First-principles data

At the vdW-DF3-opt1 level, Nb2CuCS2 in P3m1 (remark: doubtful: it includes the strain energy of another functional's geometry) shows a formation energy of -0.87 eV/atom. At the HSE level, TaNbO5 in P4/nmm shows a median of the optical transition energies of 8.857 eV. According to MACE-MPA-0 (machine-learned potential), Al4In2N5As in P1 has an average volume per atom of 13.8 A^3/atom. At the GGA-PBEsol level, Hf4Fe4Ir2Rh2Al3In in Fmm2 shows an average volume per atom of 14.6 A^3/atom. At the PET-OMAD-S (machine-learned potential) level, a neutral Ta vacancy (site 1 of 3) in Ta3W3Mo in Cm (28 atoms per supercell, pure elements as reference) shows a defect formation energy of 3.53 eV. At the r²SCAN level, a N atom occupying an O lattice site (site 2 of 3) in BaSn2O3 in Pca2_1 (1 of 12 replaced) shows a total magnetic moment per cell of 1 μB and a largest atomic spin magnetic moment of 0.217 μB. At the GGA-PBEsol level, a neutral N interstitial in EuAgP in P63/mmc (24-atom cell) (remark: doubtful) shows a DOS near EF (about ±0.4 eV) of 2.180 states/eV per atom. According to MACE-MPA-0+D3(BJ) (machine-learned potential), AgAsO3 in R-3 has an average volume per atom of 12.3 A^3/atom. Experimentally, AgAsO3 (Pca21) has a volume of 13.57 Å³/atom (diffraction). At the GGA-PBEsol level, MgTaPt2 in P4/mmm shows a lowest zone-centre optic mode frequency (negative when imaginary) of 90.58 cm⁻¹. According to r²SCAN, the (101) surface of Mg2NbPd3 in P4/mmm (11.3 Å film) has a nearest-neighbor distance averaged over all atoms of 2.692 angstrom, a film thickness t from the outermost nuclear positions of 10.64 angstrom and a minimum distance between any two atoms of 2.639 angstrom. At the MS-PBEl level, Sb substituting for Te (site 2 of 2) in Ta2MoSe4Te2 in P3m1 (1 in 8) (remark: doubtful: it includes the strain energy of another functional's geometry) shows a substitution energy E_sub of 1.17 eV. According to r²SCAN, a neutral F interstitial in Ga3Al2BAs6 in P3m1 (48-atom cell, from the pure elements) has a defect formation energy of -2.96 eV. At the B1WC level, AgZnHgGaS2Se2 in Cm shows a computed energy band gap of 1.02 eV. At the GGA-PBEsol level, La substituting for Ba (13-fold site) in Ba5GaSi2 in Fmmm (1 in 20) shows a DOS near EF (about ±0.4 eV) of 0.886 states/eV per atom. According to PET-MAD-S 1.6 (machine-learned potential), BaGeAs2 in I-42d has an elastic stiffness coefficient c44 of 18.89 GPa, a Voigt-Reuss-Hill Poisson ratio ν_VRH of 0.304, a polycrystalline longitudinal sound velocity of 3.663 km/s, a transverse sound velocity vt of the polycrystalline aggregate of 1.942 km/s and a Debye temperature ΘD from the average sound velocity of 211.5 K. At the r²SCAN level, an O atom occupying a F lattice site (site 4 of 6) in InCrBF6 in P1 (8.33% O doping) shows a total magnetic moment per cell of 7 μB and a largest atomic spin magnetic moment of 3.062 μB. According to HSE, Fe2CoPt3 in P4/mmm has a DOS near EF (about ±0.4 eV) of 0.419 states/eV per atom, a DOS spin polarization near EF of -48.33 % and a largest atomic spin magnetic moment of 3.482 μB. According to LDA, the (001) KInS surface in Cmcm (15.0 Å thin film) has a computed lowest direct bandgap of 0.905 eV. At the DD-RSH-CAM level, neutral P on the As site in Ga2Al2P3As in C2 (32 atoms per supercell) shows a computed widest DOS gap near the Fermi level EF of 2.169 eV and a computed HOMO-LUMO energy gap ΔEHL of 2.169 eV. At the HSE level, a S atom occupying an O lattice site (site 3 of 9) in K3TaNb2O9 in Pm (1 of 18 replaced) shows a lattice parameter a of 3.880 angstrom, a b lattice parameter of 3.887 angstrom, a c-axis lattice parameter of 15.68 angstrom, an avg. dopant–NN distance (2 neighbors) of 2.465 angstrom and a per-atom volume change ΔV/V0 of 22.59 %. According to DD-RSH-CAM, a Hg atom occupying a Cd lattice site (4-fold site) in Cd2OS in Pnma (1 of 16 replaced) has a computed widest DOS gap near the Fermi level EF of 1.400 eV and a computed HOMO-LUMO energy gap ΔEHL of 1.400 eV. According to r²SCAN, the (110) surface of FePt4Pd in P4/mmm (5.8 Å film) has an E_surf of 2.10 J m⁻². According to MACE-MPA-0 (machine-learned potential), neutral interstitial C in Sr2NiCuAs2 in P-6m2 (24 atoms per supercell, pure elements as reference) has a defect formation energy of 2.60 eV. At the HSE level, a neutral Ni vacancy in ScPd2Ni in P4/mmm (32-atom cell, from the pure elements) (remark: doubtful: it includes the strain energy of another functional's geometry) shows a defect formation energy of 0.48 eV.